Computed values

Calculations on platinum disulfide (PtS2) in P-3m1 with PET-MAD-S 1.6+D3(BJ) (machine-learned potential) (remark: doubtful: it relaxed to a cell whose proportions differ from the given one's by over 8%) yield a volume per atom of 18.5 Å³ per atom. In the lab, PtS2 (P-3m1) shows a volume of 18.26 Å³/atom (diffraction).
With PET-MAD-S 1.6 (machine-learned potential), we obtain for CuPt-ordered InGaAs2 in R3m a volume per atom of 25.7 Å³ per atom.